Calculated properties

formula	space group	measured	functional	result
YAg2	I4/mmm	a = 3.701, c = 9.201 Å (MoSi2 type)	BEEF-vdW	lattice parameter a 3.777 Å; cell parameter along the c axis 9.378 Å
GaV4S8	F-43m	a = 9.661 Å (diffraction)	HSE06	lattice parameter a 9.848 Å
PtHg2	P4/mmm	a = 4.68, c = 2.91 Å	HSEsol	lattice parameter a 4.697 Å; cell parameter along the c axis 2.930 Å
sulvanite-type copper niobium sulfide	-	a = 5.501 Å (powder XRD)	optB86b-vdW	lattice parameter a 5.459 Å
CrB-type scandium monosilicide	-	a = 3.988, b = 9.882, c = 3.659 Å (powder, experimental cell quoted from ICSD 42946, on the paper's own axes)	AM05	lattice parameter a 3.943 Å; unit-cell parameter b 9.821 Å; cell parameter along the c axis 3.637 Å
alpha-indium(I) chloride	P2_13	a = 12.37 Å (cubic)	rev-vdW-DF2	lattice parameter a 12.303 Å
Tl2O3	Ia-3	a = 10.534 Å (diffraction)	rev-vdW-DF2	lattice parameter a 10.695 Å
K2Si4O9	P63/m	a = 6.612, c = 9.51 Å (diffraction)	revPBE+D3	lattice parameter a 6.634 Å; cell parameter along the c axis 9.596 Å